Simulation summary

InS, free-standing 2D crystal by PET-OMAD-S (machine-learned potential) -> mean 2D Young's modulus 50.38 N/m
Ni3RuGe2Si2 (Pm, #6) by PET-OMat-S (machine-learned potential) -> bulk modulus K 163 GPa
AgSbSeTe (P3m1), -1% biaxial strain in the (0001) plane by HSE06@PBE -> computed energy gap 0.56 eV
TiSiO4 (F-43m, #216) by SevenNet-0 (machine-learned potential) -> aggregate compressional wave velocity V_P 9.002 km s⁻¹, transverse elastic wave velocity in the polycrystal 3.632 km s⁻¹, Debye characteristic temperature from elastic data 444.6 K
TiPd2Ir (Fm-3m) by optB88-vdW (remark: doubtful: it includes the strain energy of another functional's geometry) -> formation enthalpy -0.21 eV/atom
GaP (R-3m) by SevenNet-l3i5 (machine-learned potential) -> cell volume per atom 21.0 Å³/atom; vs lab value: GaP (F-43m): volume = 20.24 Å³/atom (diffraction)
fcc Pd, biaxially strained by -2% in the (001) plane by DFT (PBE) -> cell volume per atom 15.3 Å³/atom; vs lab value: unstrained Pd (Fm-3m): volume = 14.71 Å³/atom (diffraction)
Ba2SI2 (Ibam, #72) by MACE-MPA-0+D3(BJ) (machine-learned potential) (remark: without LO-TO splitting) -> top zone-centre optical mode 254 cm^-1
CrMoO6 (Pm, #6) by PBE+D3(BJ) (remark: doubtful) -> hole effective mass (harmonic mean over directions) 2.197 m0
Zn4S3O (P3m1), -2% biaxial strain in the (0001) plane by PBE+D3(BJ) -> computed minimum direct band gap 0.727 eV
Ni7Pt2Fe2Mn (Pmmm, #47) by MACE-MPA-0 (machine-learned potential) -> G_H 102.3 GPa, E_Hill 263.7 GPa, Voigt-Reuss-Hill Poisson ratio ν_VRH 0.289, aggregate compressional wave velocity V_P 5.604 km s⁻¹, transverse elastic wave velocity in the polycrystal 3.054 km s⁻¹, Debye characteristic temperature from elastic data 440.5 K
In4PSb3 (Pmm2, #25) by DFT (PBE) -> cell volume per atom 34.1 Å³/atom
PbCa3 (Pm-3m, #221), biaxially strained by +1% in the (110) plane by DFT (PBEsol) -> strain energy 1.243 meV per atom, mean in-plane stress σ_∥ (positive = tensile) 0.706 GPa
SnSe2 (I-42d, #122), cell parameters taken from SnS2 by HSE06 hybrid DFT -> computed minimum direct band gap 2.065 eV; vs lab value: unstrained SnSe2 (CdI2 type (C6), P-3m1): smallest direct gap = 1.62 eV (direct transition, optical absorption)
WTa3C2N2 (Cm, #8), +2.4% biaxial strain in (100), no Poisson relaxation by DFT (PBE) -> ⟨d_NN⟩ 2.249 Å, shortest center-to-vertex distance in the C coordination polyhedron 2.228 Å, largest C–ligand distance in the first coordination shell 2.299 Å
MoWTe4 (P-6m2, #187) by r2SCAN meta-GGA (remark: doubtful: it includes the strain energy of another functional's geometry) -> formation enthalpy -0.21 eV/atom
Co3WSi8 (Cmmm, #65) by DFT (PBE) -> density 5.858 g cm⁻³, ⟨d_NN⟩ 2.333 Å, lattice parameter a 7.419 Å, unit-cell parameter b 12.28 Å, lattice parameter c 3.642 Å, mean bond length between the W site and its 8 nearest neighbours 2.538 Å
PdCoGe (P3m1, #156) by DFT (PBE) -> magnetic moment 0.35 μB per atom
HfSTe, sheet, +0.75% biaxial strain in its plane by DFT (PBE) -> lowest ω_opt(Γ) (< 0 if imaginary) 76.32 cm^-1
CdFeOS (R3m), -1.5% uniaxial strain along [0001] by optB88-vdW -> magnetic moment 0.95 μB per atom
V2LiO4 (Fd-3m, #227) by rSCAN -> computed energy gap 0.00 eV
PtNbS4 (P2/m, #10) by PBE+D3(BJ) -> density 6.137 g cm⁻³, ⟨d_NN⟩ 2.425 Å, lattice parameter a 5.412 Å, unit-cell parameter b 3.495 Å, lattice parameter c 5.956 Å, lattice parameter β (conventional cell) 90.81 degrees
Ti2CH (R-3m, #166) by r2SCAN meta-GGA -> density of states N(E) averaged over approximately E_F ± 0.2 eV 0.547 states/eV per atom, average v_F 3.483 10⁵ m/s
NbAlO4 (Pnc2, #30) by DFT (PBE) (remark: without LO-TO splitting) -> top zone-centre optical mode 844 cm^-1
NiLiCaP2 (I-4m2, #119) by r2SCAN meta-GGA (remark: doubtful: it includes the strain energy of another functional's geometry) -> formation enthalpy -0.93 eV/atom
TaOSe (Cmmm, #65) by DFT-LDA -> cell volume per atom 15.9 Å³/atom
SiO2 (Fddd, #70), -0.5% uniaxial strain parallel to [100] by DFT (PBE) -> electron effective mass m* 0.56 m0; vs lab value: SiO2 (amorphous): electron mass = 0.5 m_e (film, tunnelling effective mass, thermally grown thin oxide, Fowler-Nordheim tunnelling)
In2O3 (Pnma, #62) by SevenNet-l3i5 (machine-learned potential) -> formation enthalpy -1.37 eV/atom; vs lab value: In2O3 (Ia-3): formation enthalpy = -925.8 kJ/mol, or -1.919 eV/atom (298 K, Kubaschewski thermochemical tables)
CdC2Se2 (Pc) by PET-OMAD-S (machine-learned potential) (remark: without LO-TO splitting) -> top zone-centre optical mode 996 cm^-1
YScInN3 (P3m1), +1.6% biaxial strain in the (10-10) plane by DFT-LDA -> computed energy gap 0.99 eV
ReTaS2Se2 (P-6m2, #187) by r2SCAN meta-GGA -> magnetic moment 0.08 μB per atom
ReTiSe4 (P-6m2, #187) by DFT (PBE) (remark: doubtful: it includes the strain energy of another functional's geometry) -> formation enthalpy -0.55 eV/atom